Simulation summary

compound; symmetry; case; experiment; theory; result
Co4LuY3; Cm; external pressure of 7.5 GPa; -; optB88-vdW; density of states within about 0.2 eV of the Fermi level 0.850 states/eV per atom
Zn2SrP2; P-3m1; external pressure of 3 GPa; Zn2SrP2 (P-3m1) at ambient pressure: smallest direct gap 1.89 eV (powder, diffuse reflectance); HSE06@PBE; calculated smallest direct gap 1.893 eV
MgMnIn2F6; Fm-3m; -; -; rev-vdW-DF2; net magnetic moment 0.50 μB/atom
Al2PtCo2La; Cccm; -; -; PBEsol+DMFT; "largest lasting moment of a d shell in the paramagnet 0.322 μB; largest instantaneous moment of a d shell 1.446 μB; mass enhancement of the quasiparticles 1.440"
beta-aluminium titanate; -; -1.2% uniaxial deformation along [010]; -; PBEsol; "energy relative to the unstrained cell 1.271 meV/atom; uniaxial stress, positive in tension -3.334 GPa"
SnYLa2N; P4/mmm; -; -; TM; volume 24.8 Å³/atom
NiPtCo4; P6/mmm; external pressure of 12 GPa; -; PBEsol; volume 10.9 Å³/atom
Cu2NbTi; P4/mmm; cell parameters taken from TiNbZn2; -; LDA; calculated band gap 0.00 eV